Formula, Space group, Case, measured, Method, Remark, Result
AgAuTl2Te8, "P-1, triclinic", -, -, HSE06, -, calculated energy band gap 0.00 eV
VAu4, "C2/m, monoclinic", under biaxial strain of -2.4% in the (001) plane, -, optB86b-vdW, -, calculated energy band gap 0.00 eV
Ga4Al2P3As3, "Pm, monoclinic", +2.4% uniaxial strain parallel to [100], -, HSE06@PBE, -, calculated energy band gap 1.75 eV
IrCo2NiGa4, R-3m, -, -, LDA, doubtful: it includes the strain energy of another functional's geometry, formation enthalpy -0.35 eV atom⁻¹
L12-ordered CoPt3, -, spin-parallel state, "CoPt3 (Pm-3m): ordered moment 1.64 μB (for Co, polarized neutron diffraction)", LDA (VWN), -, N(E) within ~0.4 eV of EF 1.365 states/eV per atom; near-EF spin polarization -40.92 %; largest single-site spin moment (m_max) 1.866 Bohr magnetons
HfRhGa, P-62m, -, -, r²SCAN+SOC, -, formation enthalpy -0.88 eV atom⁻¹
Li2MgZrSeS3, Pm, -, -, HSEsol, -, me* 0.41 m₀
Sr4SbAsBr2, P21/m, -, -, AM05, doubtful: it includes the strain energy of another functional's geometry, formation enthalpy -1.64 eV atom⁻¹
Sb2Sc2Se3Te3, "R3m, rhombohedral", under biaxial strain of -0.5% in the (0001) plane, -, HSE06+D3, -, calculated minimum direct energy gap 0.981 eV; elastic strain energy 0.486 meV atom⁻¹; average of the two in-plane principal stresses (tension taken as positive) -0.519 GPa
S (elemental sulfur), "C2221, orthorhombic", -, -, HSE06+D3(BJ), -, calculated minimum direct energy gap 2.988 eV; hole effective mass (harmonic mean over directions) 0.861 m₀
CoPtCu5, "R3m, rhombohedral", under biaxial strain of +2.4% in the (0001) plane, -, r²SCAN, -, strain perpendicular to the (0001) plane -1.784 %
NiCu5, Cmmm, at 10 GPa, -, r²SCAN, -, lattice parameter a 3.516 angstrom; cell parameter along the b axis 10.45 angstrom; cell length c 3.486 angstrom; density 9.763 g/cm³; avg. NN distance rNN 2.457 angstrom; minimum distance from Ni to its nearest neighbors 2.456 angstrom
Cu2HgPbSe2Te2, "C2, monoclinic", -1% uniaxial strain parallel to [001], -, PET-MAD-S 1.6 (machine-learned potential), -, volume 28.3 Å³ per atom
CsRbK2Ca4As4, "I4mm, tetragonal", -, -, GGA-PBEsol, -, formation enthalpy -0.84 eV atom⁻¹
SnPt2S3Se3, "P3m1, trigonal", under biaxial strain of -0.8% in the (0001) plane, -, HSE06+D3, -, calculated energy band gap 1.28 eV
MoIr, "Pnma, orthorhombic", -, MoIr (Pmma): volume 14.64 Å³/atom (diffraction), PET-OMAD-S (machine-learned potential), -, volume 14.5 Å³ per atom